Calculations on Ra2Al2O5 (Ima2) with DFT-HSE06 yield a calculated smallest valence-to-conduction band separation at the same k-point of 3.99 eV, a calculated band gap with SOC of 3.87 eV and a calculated smallest same-k valence-to-conduction gap with SOC of 3.87 eV.

With DFT-HSE06, we obtain for C₅H₂AgN₅ (No. 33) a calculated smallest valence-to-conduction band separation at the same k-point of 3.16 eV and a calculated band gap with SOC of 3.16 eV.

With DFT-HSE06, we obtain for CaV₂(HPO₄)(PO₄)₂ (No. 14) a calculated smallest valence-to-conduction band separation at the same k-point of 2.93 eV.

Calculations on IrICl₂ (No. 2) with DFT-HSE06 yield a calculated smallest valence-to-conduction band separation at the same k-point of 2.72 eV, a calculated band gap with SOC of 2.57 eV and a calculated smallest same-k valence-to-conduction gap with SOC of 2.65 eV.

Calculations on Cu₅FeS₄ (No. 6) with DFT-HSE06 yield a calculated smallest valence-to-conduction band separation at the same k-point of 0.84 eV. As measured, Cu5FeS4 (Pbca) has a band gap of 1.0 eV.

Calculations on pyroxmangite (MnSiO3) (P-1) with DFT-HSE06 yield a calculated smallest valence-to-conduction band separation at the same k-point of 4.34 eV.

With r2SCAN+rVV10, we obtain for Tl5InCl6 (C2/m) a calculated smallest valence-to-conduction band separation at the same k-point of 2.15 eV and a calculated band gap with SOC of 1.98 eV.

Calculations on Sr₂La₂MgRuO₈ (No. 2) with DFT-HSE06 yield a calculated smallest valence-to-conduction band separation at the same k-point of 1.37 eV.

Calculations on K3ScMo3O12 (Pca21) with DFT-r2SCAN yield a calculated smallest valence-to-conduction band separation at the same k-point of 4.47 eV.

Calculations on rhombohedral YOF (R-3m) with DFT-HSE06 yield a calculated smallest valence-to-conduction band separation at the same k-point of 6.64 eV and a calculated band gap with SOC of 6.64 eV. Experiment gives it a band gap of 7.2 eV (powder).

Calculations on Bi₄MgO₈ (No. 2) with GW (G0W0@r2SCAN) yield a calculated smallest valence-to-conduction band separation at the same k-point of 2.06 eV, a quasi-particle pole strength at the valence band top of 0.74, a spectral weight of the quasiparticle peak at the CBM of 0.76, a calculated band gap with SOC of 1.91 eV and a calculated smallest same-k valence-to-conduction gap with SOC of 2.04 eV.

Calculations on SrCa₂PbS₄ (No. 74) with DFT-HSE06 yield a calculated smallest valence-to-conduction band separation at the same k-point of 3.28 eV, a calculated band gap with SOC of 2.89 eV and a calculated smallest same-k valence-to-conduction gap with SOC of 2.89 eV.

With DFT-HSE06, we obtain for Cs₂KFe(CN)₆ (No. 14) a calculated smallest valence-to-conduction band separation at the same k-point of 3.15 eV.

With DFT-HSE06, we obtain for SrCuCoF₆ (No. 5) a calculated smallest valence-to-conduction band separation at the same k-point of 3.54 eV.

With DFT-HSE06, we obtain for C₁₆H₂₂Fe₃N₂O₂₀P₄ (No. 2) a calculated smallest valence-to-conduction band separation at the same k-point of 1.33 eV.

With r2SCAN+rVV10, we obtain for Sr(ClO₄)₂·9H₂O (No. 63) a calculated smallest valence-to-conduction band separation at the same k-point of 6.17 eV.

With DFT-HSE06, we obtain for Mo₂NCl₈ (No. 13) a calculated smallest valence-to-conduction band separation at the same k-point of 1.45 eV.

Calculations on Al₃CrO₆ (No. 7) with GW (G0W0@r2SCAN) yield a calculated smallest valence-to-conduction band separation at the same k-point of 5.06 eV, a calculated band gap with SOC of 5.03 eV, a quasi-particle pole strength at the valence band top of 0.74 and a spectral weight of the quasiparticle peak at the CBM of 0.75.

Calculations on CsSrGaF₆ (No. 149) with DFT-HSE06 yield a calculated smallest valence-to-conduction band separation at the same k-point of 7.96 eV and a calculated band gap with SOC of 7.95 eV.

Calculations on Ba₂ErNbO₆ (No. 225) with DFT-HSE06 (remark: 4f levels left out) yield a calculated smallest valence-to-conduction band separation at the same k-point of 4.50 eV.

With DFT-r2SCAN, we obtain for MgGaAlO₄ (No. 74) a calculated smallest valence-to-conduction band separation at the same k-point of 4.20 eV.

Calculations on Bi₂TeSCl₂ (No. 156) with DFT-HSE06 yield a calculated smallest valence-to-conduction band separation at the same k-point of 1.66 eV, a calculated band gap with SOC of 0.60 eV and a calculated smallest same-k valence-to-conduction gap with SOC of 0.60 eV.

Calculations on C₄H₁₀Cl₄HfSe₂ (No. 4) with DFT-HSE06 yield a calculated smallest valence-to-conduction band separation at the same k-point of 4.56 eV, a calculated band gap with SOC of 4.53 eV and a calculated smallest same-k valence-to-conduction gap with SOC of 4.53 eV.

With DFT-HSE06, we obtain for Na₂CuCl₄ (No. 12) a calculated smallest valence-to-conduction band separation at the same k-point of 3.13 eV.